DFT results

Calculations on orthorhombic silicon(IV) selenide (+3% biaxial strain in (001), no Poisson relaxation) with LDA (remark: doubtful: it relaxed to a cell whose proportions differ from the given one's by over 8%) yield a calculated minimum vertical band gap of 1.520 eV. Calculations on CaPb2Hf3O9 [Cmmm] (at a pressure of 1.5 GPa) with HSE06 (remark: doubtful: the k-points may have missed a band edge, or a crossing of bands) yield a calculated band gap Eg of 4.3 eV. Calculations on Ba3Sc4O9 [R3] (keeping the Sr3Sc4O9 lattice) with r2SCAN yield a calculated band gap Eg of 4.2 eV. Calculations on Fe2Zn3Ge [P6_3/mmc] with r2SCAN yield an E_form of 0.2 eV per atom. Calculations on mercury(II) bromide (HgBr2) [Cmc2_1] with rev-vdW-DF2 yield an atomic volume of 33 Å³/atom. Experimentally, it has a volume of 32.73 Å³/atom (diffraction). Calculations on anti-ThCr2Si2-type Gd2BiO2 (+4.5% shear deformation between [100] and [001]) with PBEsol+U+SOC yield a net spin moment of 2.8 μB per atom. With vdW-DF3-opt2, we obtain for 2H-barium nickel trioxide [P6_3/mmc] an atomic volume of 13 Å³/atom. When BaNiO3 (P63/mmc) is measured, the volume is 13.20 Å³/atom (diffraction). Calculations on BaAl2PbO6 [R-3] with N12 (remark: doubtful) yield a mh* (harmonic average over directions) of 1.812 m₀.